Computed values

KSbSe2 (P-1) by HSEsol -> average volume per atom 30 A^3/atom [lab value: volume 30.48 Å³/atom (diffraction)]
zincblende magnesium sulfide by rVV10 -> average volume per atom 23 A^3/atom [lab value: MgS (Fm-3m): volume 17.61 Å³/atom (diffraction)]
Ni31Si12 (P321) by PBE+D3 -> average volume per atom 11 A^3/atom [lab value: volume 11.01 Å³/atom (diffraction)]
CsSc(SeO3)2 (Pnma) by PBEsol -> average volume per atom 17 A^3/atom [lab value: volume 17.12 Å³/atom (298 K, diffraction)]
CeRhIn5 (P4/mmm) by PBE0 -> average volume per atom 24 A^3/atom
wurtzite aluminum nitride by SCAN -> average volume per atom 10 A^3/atom [lab value: volume 10.43 Å³/atom (diffraction)]
alpha-titanium (P63/mmc) by HSE06 -> average volume per atom 17 A^3/atom [lab value: volume 17.66 Å³/atom (diffraction)]
Nb2CAs MAX phase (P63/mmc) by BLYP -> average volume per atom 15 A^3/atom
Heusler Cu2NiSn by PBEsol -> average volume per atom 13 A^3/atom [lab value: volume 13.26 Å³/atom (diffraction)]
AlB2-type tantalum diboride (P6/mmm) by SCAN -> average volume per atom 9 A^3/atom [lab value: volume 8.81 Å³/atom (diffraction)]
Co3O4 (Fd-3m) by r2SCANh -> average volume per atom 9 A^3/atom [lab value: volume 9.43 Å³/atom (301 K, diffraction)]
eta-TiNi3 by OFR2 -> average volume per atom 11 A^3/atom [lab value: volume 11.67 Å³/atom (diffraction)]
BaEu2ZnO5 (Pnma) by HSEsol -> average volume per atom 14 A^3/atom [lab value: volume 14.48 Å³/atom (diffraction)]
strontium hydroxide (Pnma) by RPBE (remark: it relaxed far from the starting structure) -> average volume per atom 15 A^3/atom
cubic Laves phase TaCo2 by PBEsol -> average volume per atom 12 A^3/atom [lab value: volume 12.59 Å³/atom (diffraction)]
DyVO4 (I41/amd) by PBE0 -> average volume per atom 13 A^3/atom [lab value: volume 13.34 Å³/atom (diffraction)]
Rb(H2SeO3)(HSeO3) (P212121) by B3LYP -> average volume per atom 15 A^3/atom [lab value: volume 13.84 Å³/atom (diffraction)]
inverse spinel copper ferrite (Imma) by PBE+U -> average volume per atom 11 A^3/atom
Cs2CrO4 (Pnma) by vdW-DF-cx -> average volume per atom 21 A^3/atom [lab value: volume 20.71 Å³/atom (diffraction)]
AuCu3-type uranium trialuminide by rev-vdW-DF2 -> average volume per atom 19 A^3/atom [lab value: volume 19.23 Å³/atom (diffraction)]
ilmenite (iron(II) titanate) by optB86b-vdW -> average volume per atom 10 A^3/atom [lab value: volume 10.53 Å³/atom (diffraction)]
Ag2PdO2 (Immm) by revTPSS -> average volume per atom 13 A^3/atom [lab value: volume 13.56 Å³/atom (diffraction)]
dysprosium(III) sulfide (Pnma) by PBEsol -> average volume per atom 21 A^3/atom [lab value: volume 21.38 Å³/atom (diffraction)]
Cs2HgSn3Se8 (P212121) by LAK -> average volume per atom 36 A^3/atom [lab value: volume 33.20 Å³/atom (293 K, diffraction)]
Tl2Hg3Se4 (C2/c) by PBE -> average volume per atom 32 A^3/atom [lab value: volume 27.26 Å³/atom (293 K, diffraction)]
h-terbium indate by r2SCAN+D4 -> average volume per atom 14 A^3/atom [lab value: volume 14.14 Å³/atom (273 K, diffraction)]
orthorhombic beryllium silicon nitride by revTPSS -> average volume per atom 8 A^3/atom [lab value: volume 8.36 Å³/atom (diffraction)]
diamond (carbon) by PBE -> average volume per atom 6 A^3/atom [lab value: volume 5.67 Å³/atom (323 K, diffraction)]
Zn4Si2O7(OH)2·H2O (Imm2) by MS2 -> average volume per atom 11 A^3/atom [lab value: volume 11.46 Å³/atom (70 K, diffraction)]
alpha-lithium orthoborate by revPBE+D3 -> average volume per atom 8 A^3/atom [lab value: volume 8.74 Å³/atom (diffraction)]
Tl2Cu2SnS4 (Ibam) by r2SCAN+D4 -> average volume per atom 23 A^3/atom [lab value: volume 22.58 Å³/atom (175 K, diffraction)]
zinc telluride (F-43m) by optB88-vdW -> average volume per atom 29 A^3/atom [lab value: volume 28.08 Å³/atom (diffraction)]